Q: What does LDA give for TiSi2O6 [#21] ((100) plane strained biaxially by -2.4%)?
A: The lattice constant a is 5.251 Å, the lattice constant b is 9.144 Å, the lattice constant c is 5.659 Å, the density is 2.445 g/cm³, the mean distance to the nearest neighbour is 1.627 Å and the shortest distance from O to its first shell of neighbours is 1.607 Å.

Q: What does WC give for HgTaO3 [#221]?
A: The density of states within about 0.2 eV of the Fermi level is 0.306 states/eV per atom.

Task: estimate the SevenNet-0 (machine-learned potential) result for Mg5Zn3O8 [R3m] (-0.5% biaxial strain in the (0001) plane).
Answer: volume 9.8 Å³/atom

Task: estimate the PET-OMat-S (machine-learned potential) result for AlVC2 [#156] ((0001) plane strained biaxially by +1%).
Answer: volume 11.4 Å³/atom

Task: estimate the PBE result for MgZn3O4 [#215] (-3% uniaxial deformation along [001]).
Answer: volume 12.3 Å³/atom

Q: What does PET-OMat-S (machine-learned potential) give for w-BN [P63mc]?
A: The shear modulus (Hill average) is 376.2 GPa, the Young's modulus (Hill average) is 837.2 GPa, the elastic constant C11 is 910.3 GPa, the elastic constant C12 is 143.6 GPa, the elastic constant C13 is 28.08 GPa and the elastic constant C33 is 1021 GPa.
In experiments on BN (cubic, F-43m), the shear modulus is 405 GPa (polycrystal, 298 K). In experiments on BN (hexagonal, P63/mmc), the Young's modulus is 84 GPa (ceramic).

Task: estimate the HSE06@PBE result for In6WO12 [#148] (+0.5% uniaxial deformation along [1-100]).
Answer: calculated smallest direct gap 3.644 eV

Task: estimate the PBE result for Mo3TiN4 [#166] (lattice parameters set to Zr3TiN4 values).
Answer: density of states within about 0.2 eV of the Fermi level 0.757 states/eV per atom

Task: estimate the MACE-MPA-0 (machine-learned potential) result for HgSiNBi [P3m1].
Answer: energy of formation 0.44 eV/atom

Q: What does PBEsol give for PbZrO2Se [#123]?
A: The volume is 18.6 Å³/atom.

Q: What does PBEsol give for soda niter (NaNO3)?
A: The static permittivity is 5.5.
As measured, it has a static permittivity of 5.2 (293 K).

Task: estimate the PBEsol result for HfTi2N3 [C2/m] (C2/m order) (remark: doubtful: it includes the strain energy of another functional's geometry).
Answer: energy relative to the Immm order -1.273 meV/atom

Task: estimate the optB88-vdW result for wurtzite GaN [P63mc].
Answer: elastic Debye temperature 603.2 K
In experiments on it, the Debye temperature is 653 K (single crystal, from elastic constants, average of measured single-crystal elastic constants).

Task: estimate the optB88-vdW result for CoPtSi2 [#26] ((001) plane strained biaxially by +0.75%).
Answer: density of states within about 0.2 eV of the Fermi level 0.217 states/eV per atom

Task: estimate the revPBE result for theta-tantalum mononitride.
Answer: volume 11.0 Å³/atom
In experiments on TaN (P-6m2), the volume is 10.78 Å³/atom (diffraction).

Task: estimate the MACE-MPA-0 (machine-learned potential) result for PbTi2HfO6 [P4/mmm] (remark: doubtful: it relaxed to a cell whose proportions differ from the given one's by over 8%).
Answer: volume 11.8 Å³/atom

Q: What does HSE06@PBE give for Na3BiO4 [#65] ((001) plane strained biaxially by -0.8%)?
A: The calculated band gap is 2.36 eV.
As measured, unstrained Na3BiO4 (monoclinic, P2/c) has a band gap of 2.61 eV (powder).

Q: What does rev-vdW-DF2 give for ZrPt2Se6 [#164]?
A: The lattice constant a is 3.760 Å, the lattice constant c is 16.37 Å, the density is 7.913 g/cm³, the mean distance to the nearest neighbour is 2.587 Å, the shortest distance from Pt to its first shell of neighbours is 2.527 Å and the longest distance from Pt to its first shell of neighbours is 2.536 Å.

Q: What does MACE-MPA-0 (machine-learned potential) give for RbLaCuO3 [#44] (external pressure of 8 GPa)?
A: The volume is 14.8 Å³/atom.

Q: What does Tersoff (force field) give for 2H-SiGe (-1.2% uniaxial deformation along [0001])?
A: The volume is 21.1 Å³/atom.

Q: What does GLLB-SC give for antifluorite Na2Se [Fm-3m] (-1% biaxial strain in the (110) plane)?
A: The mean electron mass is 0.31 m_e.

Task: estimate the PBEsol result for YSc3InN5 [R3m] (+3.6% biaxial strain in the (0001) plane, other dimensions held).
Answer: calculated smallest direct gap 1.404 eV

Q: What does PBE give for HfMn6Sn4Ge2 [P6/mmm]?
A: The volume is 16.1 Å³/atom.

Q: What does PBE give for InGaPSb [#25] ((100) plane strained biaxially by +1.2%)?
A: The energy relative to the unstrained cell is 2.671 meV/atom and the mean in-plane stress, positive in tension is 1.303 GPa.

Q: What does PBEsol give for SnSi3C2Ge2 [#25]?
A: The lattice constant a is 3.778 Å, the lattice constant b is 6.453 Å, the lattice constant c is 5.346 Å, the density is 4.743 g/cm³, the mean distance to the nearest neighbour is 2.077 Å and the shortest distance from C to its first shell of neighbours is 1.902 Å.

Q: What does PBE give for B6P [R-3m] (-0.5% uniaxial strain along [0001])?
A: The energy relative to the unstrained cell is 0.281 meV/atom and the uniaxial stress, positive in tension is -1.937 GPa.

Task: estimate the r²SCAN result for cobalt metal [#225].
Answer: bulk modulus 213 GPa
In experiments on Co (Fm-3m), the bulk modulus is 187 GPa (fcc).

Task: estimate the TPSS result for Mg2CdWTe6 [#44] (remark: doubtful).
Answer: density of states within about 0.2 eV of the Fermi level 0.165 states/eV per atom

Task: estimate the PBE0@PBE result for SiCO4 [#20] (external pressure of 5 GPa).
Answer: calculated smallest direct gap 9.370 eV

Task: estimate the r²SCAN+rVV10 result for an isolated sheet of SnGeBi4Se8 (remark: doubtful).
Answer: ionization energy 5.81 eV

Task: estimate the GFN1-xTB (tight binding) result for an isolated sheet of zirconium(IV) sulfide (both in-plane lattice constants changed by +3%).
Answer: energy relative to the unstrained cell 19.91 meV/atom and mean in-plane stress, positive in tension 2.653 N/m

Task: estimate the r²SCAN result for In2Al8P5Sb5 [#8] (+4.5% axial strain along [010] at fixed cross-section).
Answer: hole mass (harmonic mean over directions) 0.348 m_e, energy relative to the unstrained cell 18.46 meV/atom and uniaxial stress, positive in tension 4.936 GPa